Q: What does DFT-PBEsol give for monoclinic Al3CuNiCo (Pm)?
A: The net spin moment is 0.06 μB/atom.

Task: estimate the DFT-PBE result for trigonal Ge4PbC3 (P3m1).
Answer: electronic density of states near the Fermi level (within about 0.2 eV) 0.212 states/eV per atom

Task: estimate the DFT-PBEsol result for tetragonal Al4NiRh2Co (I4mm).
Answer: calculated density 7.202 g/cm^3, mean nearest-neighbour distance 2.516 Å, a 4.052 Å, unit cell dimension c 12.12 Å and Rh-site bond length averaged over the 12 nearest neighbours 2.641 Å

Task: estimate the DFT-PBE result for 14H-SiC (P3m1) (remark: doubtful: it includes the strain energy of another functional's geometry).
Answer: formation energy per atom -0.27 eV atom⁻¹
In experiments on SiC (F-43m), the formation enthalpy is -0.379 eV per atom (give or take 0.033, at 298 K).

Q: What does DFT (LDA) give for trigonal ordered Ge0.75Si0.25 (P3m1) (-1.5% uniaxial deformation along [0001]) (remark: doubtful: the gap is so narrow that the bands may be crossed or inverted)?
A: The calculated direct gap E_g,dir is 0.055 eV.

Q: What does PET-OMAD-S (machine-learned potential) give for fluorite-type cobalt disilicide (Fm-3m) (-1.5% (001) biaxial strain)?
A: The lowest optical phonon frequency at Γ (imaginary shown as negative) is 316.3 cm-1.

Task: estimate the DFT (LDA) result for wurtzite aluminum antimonide.
Answer: reciprocal of the direction-averaged inverse hole effective mass 0.193 m_e, G_H 31.49 GPa, isotropic Young's modulus in the Voigt–Reuss–Hill (VRH) scheme 79.65 GPa, elastic stiffness c11 102.8 GPa and elastic stiffness c12 37.65 GPa
In experiments on AlSb (F-43m), the hole mass is 0.4 m_e (mean value). In experiments on AlSb (zincblende, F-43m), the shear modulus is 31.1 GPa (isotropic polycrystal average) and the Young's modulus is 79.4 GPa (isotropic polycrystal average).

Task: estimate the r2SCAN+D3(BJ) result for monoclinic MnC2O6 (P21/c).
Answer: highest spin magnetic moment among all atomic sites 2.999 Bohr magnetons

Task: estimate the HSE06@PBE result for a sheet of ZnAl2O4.
Answer: VBM depth below vacuum 6.21 eV

Task: estimate the DFT-PBEsol result for orthorhombic GaSc2N3 (Immm).
Answer: calculated band gap E_g 0.79 eV

Q: What does WC give for monoclinic ordered Ga0.5Al0.5 (Cm) (sheared by +2.25% between the [001] and [010] axes)?
A: The calculated band gap E_g is 0.00 eV.

Task: estimate the r2SCAN+rVV10 result for cubic carbon (Fd-3m).
Answer: calculated band gap E_g 4.31 eV
Experimentally, it has a band gap of 5.47 eV (diamond).